Calculated properties

Sn<sub>2</sub>Pd<sub>3</sub>Na (P6mm, hexagonal) by r2SCAN => average volume per atom 20.4 A^3/atom
SnNaAs (P6<sub>3</sub>mc, hexagonal) by GW (G₀W₀@r2SCAN) => theoretical bandgap 1.00 eV [experiment: band gap = 0.65 eV (powder, diffuse reflectance)]
MnNiCu<sub>2</sub>O<sub>6</sub> (R3, rhombohedral) by r2SCAN+U => theoretical density 5.94 g/cm3
LiF (P4<sub>2</sub>/mnm, tetragonal) by r2SCAN+rVV10 => theoretical density 2.12 g/cm3, energy relative to competing phases 57 meV atom⁻¹, crystal binding energy relative to isolated atoms 4.40 eV per atom [experiment: LiF (NaCl structure, Fm-3m): cohesive energy = 4.39 eV per atom; LiF (phase not stated): density = 2.64 g/cm³ (single crystal, 4 K)]
CuLaSi (P6<sub>3</sub>/mmc, hexagonal) by r2SCAN => theoretical density 5.95 g/cm3, energy relative to competing phases -44 meV atom⁻¹, crystal binding energy relative to isolated atoms 4.84 eV per atom, DOS at the Fermi level 0.25 per eV per atom
ZrNiSe<sub>2</sub> (P3m1, trigonal) by r2SCAN => formation energy -1.09 eV per atom
SnNiLaH<sub>2</sub> (P6<sub>3</sub>/mmc, hexagonal) by r2SCAN => highest Γ-point phonon frequency without LO–TO splitting 1485 cm^-1, lowest optical phonon frequency 89 cm^-1, frequency of H vibrating in phase with its periodic images 985 cm^-1
VSbO<sub>4</sub> (P2<sub>1</sub>/m, monoclinic) by GW (G₀W₀@r2SCAN) => theoretical bandgap 3.76 eV
AlBaRbF<sub>6</sub> (P3m1, trigonal) by r2SCAN => formation energy -3.86 eV per atom
Cs2PoSeS (Imm2) by PBEsol => static dielectric constant 21.5
ZnSrO<sub>2</sub> (P4/mmm, tetragonal) by HSE06 => theoretical smallest direct gap 1.01 eV [experiment: ZnSrO2 (Pnma): band gap = 3.95 eV (nanostructure, optical absorption edge)]
In<sub>2</sub>LiPS<sub>2</sub> (I-4m2, tetragonal) by r2SCAN+rVV10 with independent particles and HSE06's gap, where absorption reaches 1 per μm => photon energy at α = 1 × 10⁴ cm⁻¹ 2.22 eV
SnSr<sub>3</sub>Te<sub>4</sub> (Pm-3m, cubic) by r2SCAN+rVV10 => average volume per atom 35.9 A^3/atom
TlNaB<sub>2</sub>S<sub>6</sub> (P1, triclinic) by HSE06 => HSE06 band gap 2.90 eV
InPt<sub>5</sub>Si (P4/mmm, tetragonal) by r2SCAN => formation energy -0.60 eV per atom
ScCO<sub>3</sub>(OH) (P-1, triclinic) by r2SCAN+D4 => total magnetic moment per atom 0.00 μ_B/atom